Computed values

- TlSe-type indium monotelluride: PBE a-axis lattice constant 8.629 Å, length of lattice vector c 7.231 Å, D_calc 5.981 g/cm3, nearest-neighbor distance averaged over all atoms 3.049 Å, average bond length from In to its 4 closest atoms 3.245 Å; vs experimental value: a = 8.437, c = 7.139 Å (TlSe type, tetragonal), density 6.29 g/cm³ (tetragonal)
- Bi3SSb3Se2Te6 (#8): r2SCAN+D4 calculated bandgap 0.20 eV
- galena (lead(II) sulfide): PW91 calculated bandgap 0.50 eV; vs experimental value: band gap 0.41 eV (powder, diffuse reflectance)
- AlGa3In2P6 (#8): r2SCAN (remark: doubtful: it includes the strain energy of another functional's geometry) E_form -0.47 eV/atom